Simulation summary

LDA run on MoP [P63/mmc], +1% biaxial strain in the (0001) plane (remark: without LO-TO splitting) finished: highest zone-center phonon = 464 cm⁻¹; vs experiment: unstrained MoP (P-6m2): highest zone-centre phonon = 409 cm⁻¹ (single crystal, Raman at room temperature)
PET-MAD-S 1.6 (machine-learned potential) run on CGeSi14 [P-42m] (remark: without LO-TO splitting) finished: highest zone-center phonon = 617 cm⁻¹
PBE run on Nb2AlC MAX phase, at p = 6 GPa (remark: without LO-TO splitting) finished: highest zone-center phonon = 652 cm⁻¹
PBE run on ScSbSeTe2, two-dimensional crystal (remark: without LO-TO splitting) finished: highest zone-center phonon = 236 cm⁻¹
PET-MAD-S 1.6 (machine-learned potential) run on Zr5Al2C3 [R-3m] (remark: without LO-TO splitting) finished: highest zone-center phonon = 610 cm⁻¹
MACE-MPA-0 (machine-learned potential) run on WSiC2 [P3m1] (remark: without LO-TO splitting) finished: highest zone-center phonon = 732 cm⁻¹
PBE run on BeZn3S4 [P3m1] (remark: doubtful; without LO-TO splitting) finished: highest zone-center phonon = 653 cm⁻¹
r2SCAN run on Sn2N2S [P63/mmc] (remark: without LO-TO splitting) finished: highest zone-center phonon = 590 cm⁻¹
PBEsol run on CdZn3S3Se [R3m], uniaxial strain ε = -0.5% along [0001] (remark: without LO-TO splitting) finished: highest zone-center phonon = 308 cm⁻¹
PET-OMAD-S (machine-learned potential) run on ordered Ta0.25Nb0.75P [C2] (remark: without LO-TO splitting) finished: highest zone-center phonon = 391 cm⁻¹
LDA run on ordered In0.5Ga0.5S [P6_3mc] (remark: without LO-TO splitting) finished: highest zone-center phonon = 335 cm⁻¹
PBEsol run on monoclinic NiP2 [C2/c], -0.8% biaxial strain in the (100) plane (remark: without LO-TO splitting) finished: highest zone-center phonon = 474 cm⁻¹